PET-MAD-S 1.6 (machine-learned potential) predicts that intermetallic PtCuAl2 [P-3m1, #164] has a cell volume per atom of 16.2 Å³ per atom.
GGA-PBE gives silver manganese tin sulfide (Ag2MnSnS4) [I-42m, #121] a cell volume per atom of 24.4 Å³ per atom.
GGA-PBE predicts that Pb2Si3CGe4 [R3m, #160] has a cell volume per atom of 23.4 Å³ per atom.
PET-OMAD-S (machine-learned potential) gives calcium copper phosphide (CaCuP) [P63/mmc, #194] (-3% [0001] uniaxial strain) a cell volume per atom of 17.5 Å³ per atom.
Experiment gives unstrained LuFeO3 (Pnma) a volume of 10.94 Å³/atom (diffraction). CHGNet 0.3.0 (machine-learned potential) gives lutetium iron oxide (LuFeO3) [P63cm, #185] (-0.8% [0001] uniaxial strain) a cell volume per atom of 12.3 Å³ per atom.
PET-MAD-S 1.6 (machine-learned potential) predicts that K2ZrWO6 [P4/mmm] (-1.6% biaxial strain in the (100) plane) has a cell volume per atom of 13.0 Å³ per atom.
GGA-PBE predicts that Bi2MnFeO6 [P4/mmm] (at 4 GPa) has a cell volume per atom of 11.4 Å³ per atom.
GGA-PBEsol gives magnesium zirconium oxide (Mg2ZrO4) [Imma, #74] a cell volume per atom of 11.8 Å³ per atom.
LDA predicts that MoSSe [P63mc, #186] ((0001) in-plane biaxial strain of +0.75%) has a cell volume per atom of 18.3 Å³ per atom.
In experiments on unstrained GeO2 (P42/mnm), the volume is 9.20 Å³/atom (diffraction). rigid-ion Morse (force field) gives rutile GeO2 [P42/mnm] (-1% biaxial strain in the (100) plane) a cell volume per atom of 9.3 Å³ per atom.
PBE+D3(BJ) gives Al2NP [P-6m2, #187] a cell volume per atom of 16.0 Å³ per atom.
GGA-PBEsol gives intermetallic CoCu [P3m1, #156] a cell volume per atom of 10.9 Å³ per atom.
Measurements on unstrained Ni (Fm-3m) find a volume of 10.94 Å³/atom (diffraction). MACE-MPA-0 (machine-learned potential) gives Ni [Fm-3m] (+1.5% biaxial strain in the (111) plane) a cell volume per atom of 11.1 Å³ per atom.
PET-OMAD-S (machine-learned potential) gives Cu2PbPAs [P4mm] a cell volume per atom of 20.3 Å³ per atom.
GGA-PBE gives ZrSiC2 [P3m1] (+1% uniaxial strain along [1-100]) a cell volume per atom of 13.5 Å³ per atom.
MACE-MPA-0 (machine-learned potential) gives barium strontium ruthenium oxide (BaSrRu2O6) [P4/mmm, #123] a cell volume per atom of 13.0 Å³ per atom.